Simulation summary

Within r2SCAN, chalcopyrite cadmium germanium arsenide (+1.5% biaxial strain parallel to (001)) is found to have a V/N of 25.6 Å3/atom.
Within PBEsol, trigonal Zr4In2BO (space group P-3m1, No. 164) is found to have a lattice constant a of 3.392 angstrom, a c of 14.58 angstrom, a crystallographic density Dx of 7.104 g/cc, a nearest-neighbor distance averaged over all atoms of 2.501 angstrom, a smallest first-neighbour distance of indium of 3.087 angstrom and a maximum first-shell bond length around indium of 3.392 angstrom.
trigonal SnSiO4 (space group P-3m1, No. 164) was studied in PBEsol, where its V/N equals 21.9 Å3/atom.
tetragonal Al4P3As (space group I-42m, No. 121) (+0.5% biaxial strain parallel to (001)) was studied in PBEsol, where its electron band mass equals 0.30 m_e.
Within PBEsol, cubic Ba2TiNbO6 (space group Fm-3m, No. 225) is found to have a V/N of 13.1 Å3/atom.
Ge5HfN8 (space group I-4) was studied in PBE, where its electron band mass equals 0.20 m_e.
hexagonal WPdGe (space group P-62m, No. 189) was studied in rSCAN, where its electronic DOS in a window of about ±0.2 eV centered on the Fermi energy equals 0.622 states/eV per atom.
trigonal TiMoC (space group P3m1, No. 156) was studied in PBEsol, where its product of resistivity and electron mean free path in the ab plane equals 19.55 10⁻¹⁶ Ω m² and its product of resistivity and electron mean free path along the c direction equals 18.05 10⁻¹⁶ Ω m².
Within PET-OMat-S (machine-learned potential), monoclinic Pd2Ni2SiGe3 (space group Pm, No. 6) (+1.5% biaxial strain parallel to (001)) is found to have an energy difference ΔE with respect to the unstrained lattice of 3.157 meV/atom and a half-trace of the in-plane stress tensor (compression negative) of 2.300 GPa.
Within PBE+U, Be2Y2MnO7 (space group P-421m) is found to have a magnetization M of 0.25 μB per atom.
trigonal Co2Pd (space group P-3m1, No. 164) (-0.75% biaxial strain parallel to (0001)) was studied in PBE, where its magnetization M equals 1.25 μB per atom.
Within PET-OMat-S (machine-learned potential), monoclinic GeSi2N4 (space group Pm, No. 6) (-2.4% biaxial strain parallel to (001)) is found to have a V/N of 10.9 Å3/atom.
Experiment gives ZrTiO4 (alloy, Pbcn) at ambient pressure a band gap of 3.65 eV (diffuse reflectance at room temperature). ZrTiO4 (space group P-4m2) (at 6 GPa) was studied in HSE06, where its calculated energy band gap equals 3.93 eV.
Within PBEsol, hexagonal PdCoGe (space group P6_3/mmc, No. 194) (remark: not the ground state; doubtful) is found to have a magnetization M of 0.33 μB per atom.
Within PET-OMAD-S (machine-learned potential), trigonal InBN2 (space group P3m1, No. 156) (remark: doubtful: the cell is unstable against strain in DFT) is found to have a C11 of 104.5 GPa, a C12 of 244.0 GPa, a C13 of 110.1 GPa, a C33 of 546.0 GPa and a C44 of 62.23 GPa.
Within revTPSS, tetragonal WPdSi (space group I4mm, No. 107) is found to have an electronic DOS in a window of about ±0.2 eV centered on the Fermi energy of 0.918 states/eV per atom and an avg. Fermi velocity vF of 3.189 10⁵ m/s.
Within SevenNet-0 (machine-learned potential), hexagonal K2VCS (space group P-6m2, No. 187) is found to have a lowest zone-center optical phonon frequency (negative if imaginary) of -54.83 cm⁻¹.
trigonal Pb6S3SeTe2 (space group P3m1, No. 156) was studied in PET-OMat-S (machine-learned potential) (remark: doubtful: it relaxed to a cell whose proportions differ from the given one's by over 8%; without LO-TO splitting), where its highest phonon wavenumber at q = 0 (without LO–TO splitting) equals 230 cm⁻¹.
BaCaOS (space group R3m) was studied in SevenNet-l3i5+D3(BJ) (machine-learned potential), where its formation energy per atom equals -2.41 eV per atom.
Within MACE-MPA-0 (machine-learned potential), rhombohedral GeSi7C8 (space group R3m, No. 160) is found to have a lowest zone-center optical phonon frequency (negative if imaginary) of 90.31 cm⁻¹.
When CoPt (tetragonal, P4/mmm) is measured, the saturation moment per atom is 1.18 μB (low temperature). cubic CoPt (space group Pm-3m, No. 221) was studied in PBE, where its magnetization M equals 1.16 μB per atom.
Within optB88-vdW, trigonal Sn2Si4C3Ge3 (space group P3m1, No. 156) is found to have a formation energy per atom of 0.19 eV per atom.
rhombohedral InGaO3 (space group R-3, No. 148) (-1.2% biaxial strain parallel to (0001)) was studied in PBEsol, where its lattice constant a equals 5.179 angstrom, its c equals 14.27 angstrom, its crystallographic density Dx equals 6.990 g/cc, its nearest-neighbor distance averaged over all atoms equals 1.977 angstrom, its smallest first-neighbour distance of gallium equals 1.946 angstrom and its maximum first-shell bond length around gallium equals 2.058 angstrom.
Within PBE, rhombohedral Al2NP (space group R3m, No. 160) (+1.5% (0001) biaxial strain, out-of-plane dimension fixed) is found to have an energy difference ΔE with respect to the unstrained lattice of 5.221 meV/atom and a half-trace of the in-plane stress tensor (compression negative) of 3.582 GPa.